Calculated properties

When Ag2 Hg1 Sr1 (space group Cmcm, no. 63) (ε_[001] = +3.6%, uniaxial) is calculated with DFT-PBE (remark: doubtful), the elastic strain energy is 2.653 meV atom⁻¹.

We ran DFT-PBE on Er4 Ga12 Ni1 (space group Im-3m, no. 229) and found that its formation enthalpy is -0.55 eV per atom.

When Hg1 Mg5 S6 (space group P3m1, no. 156) is calculated with PET-OMat-S (machine-learned potential), the formation enthalpy is -1.20 eV per atom.

When Ag1 Pt1 (space group P4/mmm, no. 123) is calculated with EAM (force field), the elastic stiffness coefficient c44 is 69.07 GPa.

We ran DFT-r2SCAN on Ge1 O4 Y2 (space group I4/mmm, no. 139) and found that its formation enthalpy is -2.43 eV per atom.

We ran DFT-PBEsol on CaLaPd4Ge4 (space group C2/m) (+1.5% uniaxial strain along [010]) and found that its density of states N(E) averaged over approximately EF ± 0.2 eV is 0.533 states/eV per atom, its elastic strain energy is 1.347 meV atom⁻¹ and its applied uniaxial stress (σ > 0 for tension) is 1.725 GPa.

We ran PET-OMAD-S (machine-learned potential) on Mo1 N2 W1 (space group Pmm2, no. 25) and found that its bulk modulus B0 is 342 GPa.

We ran DFT (LDA) on O8 Si3 Sn1 (space group P-4, no. 81) and found that its electron effective mass is 2.59 m₀.

When In1 N3 Sc1 Y1 (space group Imm2, no. 44) is calculated with DFT-PBEsol (remark: doubtful), the direction-averaged hole mass mh (harmonic mean) is 0.618 m₀.

We ran PET-MAD-S 1.6 (machine-learned potential) on N4 Ti3 W1 (space group P-3m1, no. 164) and found that its frequency of the lowest Γ-point optical mode (negative values denote imaginary frequencies) is 124.1 cm-1.

When Al3 Ga1 In2 P6 (space group Cm, no. 8) is calculated with MACE-MPA-0 (machine-learned potential) (remark: without LO-TO splitting), the ω_max(Γ) is 420 cm-1.

We ran DFT-PBE on Cr4 Sb2 Si1 (space group I4/mcm, no. 140) and found that its calculated k-mesh bandgap (can be wider than the actual bandgap, values under 0.1 eV given as 0) is 0.00 eV.

We ran DFT-PBEsol on PbFCl-type BaFBr (ε_[110] = +1.2%, uniaxial) and found that its mean lateral strain ε_lat is -0.376 %.

We ran DFT-PBE on Al2 In1 P3 (space group P3m1, no. 156) (in the unit cell of InAl₂As₃) and found that its average nearest-neighbor distance is 2.498 Å and its average distance from the P site to its 4 nearest neighbors is 2.547 Å.

We ran PET-OMAD-S (machine-learned potential) on Bi2 O6 Pb1 Sn1 (space group R32, no. 155) (pressurized to 5 GPa) and found that its volume is 15.5 Å^3/atom.

When O6 Pt1 Sr2 Te1 (space group I4/m, no. 87) is calculated with PW91+U (remark: doubtful: the gap is so narrow that the bands may be inverted), the electron effective mass is 0.25 m₀.

We ran DFT-PBE on B2 Ga3 P3 Sb2 (space group R3m, no. 160) (pressurized to 4 GPa) and found that its volume is 19.0 Å^3/atom.

When Al2 As1 Ga1 Sb2 (space group P3m1, no. 156) is calculated with GW (G0W0@PBE), the calculated band-gap energy is 0.67 eV.

We ran DFT-PBE on delafossite LaCuO2 (space group R-3m) and found that its volume is 18.4 Å^3/atom. In the lab, it shows a volume of 18.10 Å³/atom (diffraction).

When Pd1 Pt1 Si4 Ti2 (space group Pm, no. 6) (pressurized to 7.5 GPa) is calculated with DFT-PBE, the density of states N(E) averaged over approximately EF ± 0.2 eV is 0.414 states/eV per atom.

We ran DFT-r2SCAN on Ge1 O6 Pb1 Ti2 (space group P4mm, no. 99) and found that its formation enthalpy is -2.49 eV per atom.

We ran HSE06@PBE on CuPt-ordered GaAlAs2 (space group R3m) (-3% uniaxial strain along [0001]) and found that its calculated direct gap Eg,dir is 1.267 eV.

When Co7 Cu1 Ta4 (space group C2/m, no. 12) ((100) biaxial strain, ε = +0.5%) is calculated with DFT-PBEsol, the unit cell dimension a is 8.104 Å, the b is 4.764 Å, the lattice parameter c is 8.243 Å, the theoretical density is 13.31 g/cm3, the average nearest-neighbor distance is 2.469 Å and the shortest bond length from Cu to its first coordination sphere is 2.350 Å.

We ran DFT-PBE on cubic CsPbF₃ ((001) biaxial strain, ε = -1%) and found that its frequency of the lowest Γ-point optical mode (negative values denote imaginary frequencies) is -66.65 cm-1.